Calculated properties

formula, space group, system, experiment, functional, result
BaPbTi2O6, P4/mmm, -, -, PBE, a-axis length 4.000 Å; c 7.986 Å; ρ_calc 6.971 g/cm^3; mean nearest-neighbour distance 2.156 Å; shortest Ti–X distance (X in the first shell) 1.967 Å; distance from Ti to its farthest first-shell neighbor 2.026 Å
IrCu, P-6m2, -2.25% uniaxial strain parallel to [1-100], -, PBEsol, a-axis length 2.617 Å; c 4.295 Å; ρ_calc 16.41 g/cm^3; mean nearest-neighbour distance 2.617 Å; shortest Cu–X distance (X in the first shell) 2.617 Å; distance from Cu to its farthest first-shell neighbor 2.682 Å
KNaNiF4, Fmm2, biaxially strained by +2% in the (110) plane, -, r2SCAN, a-axis length 5.684 Å; b lattice parameter 5.486 Å; c 12.65 Å; ρ_calc 3.313 g/cm^3; mean nearest-neighbour distance 2.134 Å; shortest K–X distance (X in the first shell) 2.493 Å
CoFePt3Ni3, P-4m2, -, -, PBE, a-axis length 3.712 Å; c 7.537 Å; ρ_calc 14.01 g/cm^3; mean nearest-neighbour distance 2.601 Å
Sn4C3Ge, R3m, biaxially strained by +1.6% in the (0001) plane, -, rev-vdW-DF2, a-axis length 3.781 Å; c 37.63 Å; ρ_calc 6.240 g/cm^3; mean nearest-neighbour distance 2.258 Å; shortest Sn–X distance (X in the first shell) 2.203 Å; distance from Sn to its farthest first-shell neighbor 2.282 Å
Ni2SeO, P4/mmm, under an applied pressure of 7.5 GPa, -, PBEsol, a-axis length 3.213 Å; c 4.483 Å; ρ_calc 7.618 g/cm^3; mean nearest-neighbour distance 2.242 Å; shortest Se–X distance (X in the first shell) 2.242 Å; distance from Se to its farthest first-shell neighbor 2.272 Å
GeSiSb2O, Cc, -2% uniaxial strain parallel to [001], -, PBEsol, a-axis length 11.35 Å; b lattice parameter 6.381 Å; c 6.311 Å; ρ_calc 5.237 g/cm^3; mean nearest-neighbour distance 2.089 Å; shortest O–X distance (X in the first shell) 1.658 Å
HgZnTe2, P-4m2, biaxially strained by -3% in the (110) plane, -, PBE, a-axis length 4.541 Å; c 6.262 Å; ρ_calc 6.718 g/cm^3; mean nearest-neighbour distance 2.721 Å; shortest Hg–X distance (X in the first shell) 2.839 Å; distance from Hg to its farthest first-shell neighbor 2.839 Å
Cd2ZnS2Se, P3m1, -, -, PBE, a-axis length 4.146 Å; c 10.17 Å; ρ_calc 4.750 g/cm^3; mean nearest-neighbour distance 2.482 Å; shortest Zn–X distance (X in the first shell) 2.350 Å; distance from Zn to its farthest first-shell neighbor 2.520 Å
InGaN2, Cm, -, -, PBEsol, "a-axis length 12.44 Å; b lattice parameter 3.342 Å; c 7.951 Å; ρ_calc 6.632 g/cm^3; mean nearest-neighbour distance 1.994 Å; ∠(a, c) of the conventional cell 104.9 degrees"
GeSi4C4Sn, P3m1, biaxially strained by +1.6% in the (11-20) plane, -, PBE, a-axis length 3.340 Å; c 14.42 Å; ρ_calc 4.243 g/cm^3; mean nearest-neighbour distance 1.980 Å; shortest Ge–X distance (X in the first shell) 2.324 Å; distance from Ge to its farthest first-shell neighbor 2.467 Å
Co2PI, P-6m2, under an applied pressure of 10 GPa, -, PBE, a-axis length 3.307 Å; c 6.224 Å; ρ_calc 7.769 g/cm^3; mean nearest-neighbour distance 2.362 Å; shortest P–X distance (X in the first shell) 2.242 Å; distance from P to its farthest first-shell neighbor 2.242 Å
Ta2ZnSn, Pmmm, -, -, PBE, a-axis length 2.915 Å; b lattice parameter 4.326 Å; c 5.766 Å; ρ_calc 12.47 g/cm^3; mean nearest-neighbour distance 2.832 Å; shortest Ta–X distance (X in the first shell) 2.781 Å
CdHgSTe, P3m1, -, -, PBEsol, a-axis length 4.373 Å; c 7.171 Å; ρ_calc 6.609 g/cm^3; mean nearest-neighbour distance 2.605 Å; shortest S–X distance (X in the first shell) 2.516 Å; distance from S to its farthest first-shell neighbor 2.628 Å
B-Nb2O5, C2/c, -, "a = 12.73 Å (crystal structure determination, on the paper's own axes), density = 5.29 g/cm³ (B, X-ray)", PBEsol, "a-axis length 12.79 Å; b lattice parameter 4.887 Å; c 5.551 Å; ρ_calc 5.254 g/cm^3; mean nearest-neighbour distance 1.860 Å; ∠(a, c) of the conventional cell 104.4 degrees"
Ca2Pb3Si3, P-4m2, -, -, PBEsol, a-axis length 4.514 Å; c 9.091 Å; ρ_calc 7.048 g/cm^3; mean nearest-neighbour distance 3.132 Å
HfOsSi, P-62m, -, -, r2SCAN, a-axis length 6.601 Å; c 3.717 Å; ρ_calc 14.09 g/cm^3; mean nearest-neighbour distance 2.568 Å; shortest Si–X distance (X in the first shell) 2.471 Å; distance from Si to its farthest first-shell neighbor 2.748 Å
Nb4FeP, P4/mcc, -, -, PBE, a-axis length 6.119 Å; c 5.115 Å
HfMoN2, P-6m2, -, -, PBEsol, a-axis length 2.975 Å; c 5.498 Å; ρ_calc 11.92 g/cm^3; mean nearest-neighbour distance 2.180 Å
In5P2Sb3, R3m, -1.5% biaxial strain in the (11-20) plane, -, PBEsol, a-axis length 4.392 Å; c 53.58 Å; ρ_calc 5.499 g/cm^3; mean nearest-neighbour distance 2.650 Å; shortest In–X distance (X in the first shell) 2.524 Å; distance from In to its farthest first-shell neighbor 2.803 Å
AgCuNiSn, R3m, under an applied pressure of 10 GPa, -, r2SCAN, a-axis length 4.281 Å; c 21.39 Å; ρ_calc 10.23 g/cm^3; mean nearest-neighbour distance 2.525 Å; shortest Sn–X distance (X in the first shell) 2.469 Å; distance from Sn to its farthest first-shell neighbor 3.121 Å
CdSiN2, R3m, under an applied pressure of 4 GPa, -, PBE, a-axis length 3.133 Å; c 17.22 Å; ρ_calc 5.735 g/cm^3; mean nearest-neighbour distance 1.834 Å; shortest N–X distance (X in the first shell) 1.628 Å; distance from N to its farthest first-shell neighbor 1.919 Å
KNa2Ni2F7, I4/mmm, -, -, PBE+U, a-axis length 4.020 Å; c 19.86 Å
In4GaAl3N8, Cm, biaxially strained by +1% in the (001) plane, -, PBE, a-axis length 22.79 Å; b lattice parameter 3.380 Å; c 5.813 Å; ρ_calc 5.542 g/cm^3; mean nearest-neighbour distance 1.993 Å; shortest Ga–X distance (X in the first shell) 1.988 Å